1. half-Heusler MgCuSb (F-43m, #216), (001)-plane biaxial strain: -1.5%: DFT (r2SCAN) average volume per atom 19.4 Å^3/atom; vs experiment: unstrained MgCuSb (F-43m): volume 19.55 Å³/atom (diffraction)
2. Ba3Ge2Si2 (Immm, #71), (001)-plane biaxial strain: +1.5%: DFT (r2SCAN) average volume per atom 30.0 Å^3/atom
3. SrCu2SiS4 (I-42m, #121): DFT (PBEsol) average volume per atom 19.2 Å^3/atom
4. MgZrNi2 (P4/mmm, #123), ordered P4/mmm structure with 33% unlike-atom pairs: DFT (r2SCAN) average volume per atom 15.5 Å^3/atom
5. Ni3Zn2PtCu9 (Cm, #8): DFT (r2SCAN) average volume per atom 11.8 Å^3/atom
6. Hf4AuCuC2 (P-6m2, #187): TM average volume per atom 15.5 Å^3/atom
7. C2N2S (Pbca): r2SCAN+D3(BJ)-ATM average volume per atom 17.1 Å^3/atom; vs experiment: volume 18.88 Å³/atom (diffraction)
8. fcc Ir: MEAM (force field) average volume per atom 14.2 Å^3/atom; vs experiment: volume 14.15 Å³/atom (diffraction)
9. MnS (I-4m2, #119): DFT (PBEsol) average volume per atom 19.2 Å^3/atom; vs experiment: MnS (F-43m): volume 21.95 Å³/atom (diffraction)
10. C3H3IN2O3 (P2_1/m, #11): rVV10 average volume per atom 12.7 Å^3/atom
11. CuPtO3 (Cmmm, #65): DFT (PBEsol) average volume per atom 10.7 Å^3/atom
12. Sc4RuPd2Zn (R-3m, #166): r2SCAN+rVV10 average volume per atom 17.4 Å^3/atom
13. LaYbSe2S (Cmc2_1, #36), +1.5% strain applied along the [010] axis: hybrid DFT (HSE06) average volume per atom 25.9 Å^3/atom
14. LiNbO3-type ZnSnO3: hybrid DFT (HSE06) average volume per atom 11.3 Å^3/atom
15. Mg4CdS4Te (I4/m, #87): SevenNet-l3i5 (machine-learned potential) average volume per atom 20.3 Å^3/atom
16. ScPt2Cu (P4/mmm): DFT (r2SCAN) average volume per atom 15.1 Å^3/atom